Formula & Symmetry & System & Method & Volume [Å³ per atom] & lab value \\
\hline
β-tin silicon & - & - & DFT-r2SCAN & 15.3 & Si (Fd-3m): volume 20.02 Å³/atom (298 K, diffraction) \\
CdHgZnTe3 & P3m1 & - & DFT-PBE & 34.2 & - \\
ordered Ge$_{0.25}$Si$_{0.75}$O$_{2}$ & #5 & -1% biaxial strain in the (100) plane & PET-OMat-S+D3(BJ) (machine-learned potential) & 13.7 & - \\
Zn$_{3}$S$_{2}$Se & #8 & - & MACE-MPA-0 (machine-learned potential) & 21.4 & - \\
TiIr$_{3}$O$_{8}$ (titanium iridium oxide) & #10 & +1% uniaxial strain along [001] & vdW-DF2 & 11.6 & - \\
Ti2CS2 & I4/mmm & at 6 GPa & PBEsol+D3(BJ)-ATM & 14.4 & - \\
Fe-Pt-Ni compound FePtNi$_{6}$ & #25 & -1.5% biaxial strain in the (001) plane & MACE-MPA-0 (machine-learned potential) & 11.5 & - \\
zirconium tetrachloride (ZrCl$_{4}$) & #13 & at 4 GPa & r2SCAN+D3(BJ) & 23.2 & ZrCl4 (P2/c) at ambient pressure: volume 27.82 Å³/atom (diffraction) \\
NbMoO$_{5}$ (niobium molybdenum oxide) & #38 & -1.5% uniaxial strain along [001] & DFT-PBEsol & 13.3 & - \\
Sn2CGe & Pm & at 12 GPa & optB88-vdW & 18.0 & - \\
SnAs$_{2}$O$_{7}$ & #14 & - & DFT (LDA) & 12.8 & - \\
GaIn$_{3}$Se$_{3}$S & #156 & - & PBE+D3(BJ) & 27.2 & - \\
In$_{6}$GaAlN$_{8}$ (indium gallium aluminum nitride) & #6 & - & DFT-PBE & 14.8 & - \\
In$_{6}$N$_{2}$As$_{3}$Sb & #156 & - & PBEsol+D3 & 24.5 & - \\
LaThW$_{2}$B$_{8}$ (lanthanum thorium tungsten boride) & #38 & -0.75% biaxial strain in the (001) plane & DFT-PBEsol & 11.1 & - \\
MoPAs & #8 & +0.8% uniaxial strain along [100] & DFT-r2SCAN & 15.9 & - \\
copper gallium diselenide (CuGaSe$_{2}$) & #123 & +1.5% uniaxial strain along [001] & PET-MAD-S 1.6 (machine-learned potential) & 18.3 & unstrained CuGaSe2 (I-42d): volume 21.76 Å³/atom (293 K, diffraction) \\
AlTiO3 & P3m1 & at 4.5 GPa & DFT-r2SCAN & 10.3 & - \\
Hf$_{2}$ZrSnO$_{8}$ (hafnium zirconium tin oxide) & #121 & - & MACE-MPA-0+D3(BJ) (machine-learned potential) & 11.4 & - \\
silica (SiO$_{2}$) & #33 & -1.5% uniaxial strain along [001] & DFT-PBE & 15.3 & unstrained SiO2 (P3221): volume 12.54 Å³/atom (diffraction) \\
ordered Ge$_{0.75}$Si$_{0.25}$ & #115 & - & Tersoff (force field) & 21.9 & - \\
B$_{2}$NAs & #187 & - & rev-vdW-DF2 & 13.4 & - \\
BaLaGaO4 & I4mm & -3% uniaxial strain along [001] & MACE-MPA-0+D3(BJ) (machine-learned potential) & 14.1 & unstrained BaLaGaO4 (P212121): volume 15.42 Å³/atom (diffraction) \\
Ni3PSn2Cl & R3m & -1% uniaxial strain along [11-20] & PET-OMat-S (machine-learned potential) & 16.8 & - \\
scandium niobate (ScNbO$_{4}$) & #119 & - & DFT-PBE & 13.5 & - \\
YCdInO$_{4}$ (yttrium cadmium indium oxide) & #160 & - & DFT (LDA) & 14.6 & - \\
ordered Mg$_{0.5}$Zn$_{0.5}$O & #8 & +4.5% uniaxial strain along [001] & DFT-PBE & 12.4 & - \\
zirconium nitride fluoride (ZrNF) & #216 & - & SevenNet-0 (machine-learned potential) & 11.9 & - \\
Zr-V-W-Re compound Zr$_{4}$V$_{4}$W$_{3}$Re & #12 & -2% uniaxial strain along [100] & DFT-PBE & 17.4 & - \\
Co-Cu-Sn compound Co$_{5}$CuSn$_{2}$ & #25 & - & DFT-PBE & 13.3 & - \\
rhombohedral antimony selenide & - & - & DFT (LDA) & 25.6 & Sb2Se3 (Pnma): volume 27.09 Å³/atom (diffraction) \\
Al$_{4}$N$_{3}$P & #187 & - & PBE+D3(BJ) & 13.3 & - \\